Formula  Symmetry  Theory  Remark  Formation energy [eV per atom]  experiment
CoMgTe₄  P2₁/c  SevenNet-0 (machine-learned potential)  -  -0.3  -
TiSnS4  Imma  GGA-PBEsol  -  -0.8  -
Co₂FeNi  P4mm  SevenNet-0 (machine-learned potential)  -  0.0  -
Hf₂O₈SiTi  I4̄m2  GGA-PBE  -  -3.2  -
O₆Sr₂TiZr  Fm3̄m  GGA-PBE  -  -3.3  -
HgBe2STe2  P3m1  GGA-PBEsol  -  -0.3  -
O₈TaVW₂  Cmm2  GGA-PBEsol  -  -2.3  -
Ga₂In₂SSe₃  P3m1  SevenNet-0 (machine-learned potential)  doubtful: it includes the strain energy of another functional's geometry  -0.5  -
Br₂CuLi  P4̄m2  PET-OMat-S (machine-learned potential)  doubtful: it includes the strain energy of another functional's geometry  -1.0  -
cubic BaO₃Ti  -  r²SCAN  doubtful: it includes the strain energy of another functional's geometry  -3.4  BaO3Ti (P4mm): formation enthalpy -1660 kJ/mol (298 K, Barin's thermochemical tables)
BaO₆SrTiZr  Pmm2  GGA-PBE  -  -3.2  -
LaO₂S₂Ta  R3̄m  SevenNet-0 (machine-learned potential)  -  -2.1  -
GeO₈Pb₂Si  Cmm2  r2SCAN+D3(BJ)  doubtful: it includes the strain energy of another functional's geometry  -1.6  -
Cu₃O₁₂Ti₄  Im3̄  SevenNet-l3i5 (machine-learned potential)  -  -2.0  -
As₅In₆P  P3m1  GGA-PBEsol  -  -0.2  -
CoNiPtRu  Pmmm  vdW-DF-cx  -  0.1  -
Re2SSe2Te  P3m1  PET-MAD-S 1.6 (machine-learned potential)  doubtful: it includes the strain energy of another functional's geometry  0.0  -
Mg₆S₅Se  P3m1  PET-MAD-S 1.6 (machine-learned potential)  -  -1.6  -
GaSbSe₂Te  R3m  DFT-LDA  doubtful: it includes the strain energy of another functional's geometry  -0.2  -
NiCr2Sn2  Pnma  GGA-PBE  -  0.1  -
MgCo6Ge3Si3  P-6m2  GGA-PBE  -  -0.4  -
Ba₂Br₃Cl₃Cs₂  Pmm2  r²SCAN  -  -2.5  -
CuO₂Pb  P4mm  rev-vdW-DF2  -  -0.9  -
Ge₄NiRu  R3̄m  r2SCAN+rVV10  doubtful: it includes the strain energy of another functional's geometry  -0.1  -
GaSn₂  Fm3̄m  MACE-MPA-0 (machine-learned potential)  -  0.1  -
Ga₄SSe₂Te  P3m1  PBE+D3(BJ)  -  -0.5  -
ClZr  R3̄m  PET-OMAD-S (machine-learned potential)  doubtful: it includes the strain energy of another functional's geometry  -1.4  formation enthalpy -63 kcal/mol (single crystal, 298.15 K)
TiO2  P42/nmc  AM05  -  -3.0  TiO2 (rutile, P42/mnm): formation enthalpy -225.7 kcal/mol
COSc₂  R3̄m  DFT-LDA  doubtful: it includes the strain energy of another functional's geometry  -2.2  -
In2GaAl2P5  Cm  GGA-PBEsol  -  -0.4  -
NbO₆Sr₂Zr  P4/mmm  r²SCAN  -  -3.3  -
AgCrF₆Sr  P3̄1c  PBE+U  -  -3.0  -